Crystal & Symmetry & System & Theory & Volume [Å³/atom] & lab value \\
\hline
CsSr2Cl5 & I4/mcm & - & r2SCAN+rVV10 & 29.6 & - \\
hexagonal Cu$_2$ZrF$_{10}$ & P-6m2 & - & r2SCAN meta-GGA & 13.4 & - \\
monoclinic SrZnOsO$_5$ & C2/c & - & r2SCAN meta-GGA & 13.2 & - \\
hexagonal CaMgIn & P-62m & - & DFT (PBE) & 27.8 & - \\
orthorhombic K$_2$SbF$_5$ & Cmcm & - & r2SCAN+rVV10 & 16.2 & volume 17.31 Å³/atom (diffraction) \\
tetragonal Ti$_4$H$_5$ & I4$_1$/amd & - & r2SCAN meta-GGA & 9.0 & - \\
ThMn2Al2 & I4/mmm & - & r2SCAN meta-GGA & 19.5 & - \\
rhombohedral PbTh(BO$_3$)$_2$ & R-3 & - & r2SCAN meta-GGA & 14.1 & - \\
rhombohedral Ce$_2$RuAl$_3$ & R-3m & - & DFT (PBE) & 19.5 & - \\
monoclinic In$_2$Te$_3$ & Cc & - & r2SCAN+rVV10 & 36.1 & In2Te3 (F-43m): volume 35.18 Å³/atom (diffraction) \\
TlSe-type KInS2 & I4/mcm & - & r2SCAN meta-GGA & 25.6 & KInS2 (C2/c): volume 27.91 Å³/atom (diffraction) \\
cubic Cs3Sb & Fm-3m & - & DFT (PBE) & 50.9 & - \\
monoclinic BeSiN$_2$ & P2$_1$/m & - & DFT (PBE) & 8.8 & BeSiN2 (Pna21): volume 8.36 Å³/atom (diffraction) \\
cubic MoCr$_2$Co$_2$Be$_{18}$ & Fd-3m & without spin polarization & r2SCAN meta-GGA & 9.0 & - \\
PrCuS2 & P21/c & - & r2SCAN meta-GGA & 20.3 & volume 20.10 Å³/atom (diffraction) \\
hexagonal Y$_3$Mg$_3$MnGe$_2$ & P-62m & - & DFT (PBE) & 22.2 & - \\
monoclinic Li$_2$SeO$_4$·H$_2$O & P2$_1$ & - & r2SCAN+rVV10 & 10.8 & volume 11.30 Å³/atom (293 K, diffraction) \\
tetragonal K$_8$Ni$_2$Se$_2$Cl$_7$ & I4/mmm & - & DFT (PBE) & 26.2 & - \\
tetragonal LaBiO$_2$I$_2$ & P4mm & - & r2SCAN+rVV10 & 25.5 & - \\
tetragonal Ti$_2$CuH$_2$ & I4/mmm & - & r2SCAN+D3 & 9.8 & - \\
tetragonal FeH$_2$ & I4/mmm & - & r2SCAN meta-GGA & 6.2 & - \\
tetragonal Gd$_2$MgCu$_2$ & P4/mbm & - & DFT (PBE) & 22.3 & - \\
rhombohedral Ti$_2$Fe$_2$Co$_2$InSn & R-3m & - & r2SCAN meta-GGA & 14.2 & - \\
orthorhombic EuAuIn$_4$ & Cmcm & - & r2SCAN meta-GGA & 24.9 & volume 24.70 Å³/atom (296 K, diffraction) \\